Cr2TiS4 [C2/m], uniaxially strained by +2% along [001], zero transverse strain
functional: HSE06
max. atomic spin moment ms: 2.811 Bohr magnetons

Cs2RbMn3F9 [P63/mmc]
functional: r2SCAN
max. atomic spin moment ms: 4.600 Bohr magnetons

CdI2-type CoBr2, magnetic ordering: ferromagnetic
functional: LDA+U
remark: doubtful: the run may have ended in a false, metastable or unconverged electronic or spin state
max. atomic spin moment ms: 2.122 Bohr magnetons
measured: CoBr2 (P-3m1): ordered moment 2.8 μB (for Co, neutron diffraction)

Cs2MnFeS4 [Imm2], -1% biaxial strain in the (001) plane
functional: optB88-vdW
remark: not the ground state
max. atomic spin moment ms: 2.214 Bohr magnetons

Li2Ni2Ge2O7 [Ama2]
functional: r2SCAN
max. atomic spin moment ms: 1.670 Bohr magnetons

Sr2CdReO6 [Fm-3m]
functional: WC
max. atomic spin moment ms: 0.545 Bohr magnetons

CuSn3O4 [Fmm2]
functional: PW91
max. atomic spin moment ms: 0.441 Bohr magnetons

MgMn2Se3 [Cmcm], biaxially strained by +3% in the (001) plane
functional: PBE
max. atomic spin moment ms: 4.064 Bohr magnetons
ΔE vs. the undeformed cell: 12.89 meV/atom
average in-plane stress (tensile positive): 3.426 GPa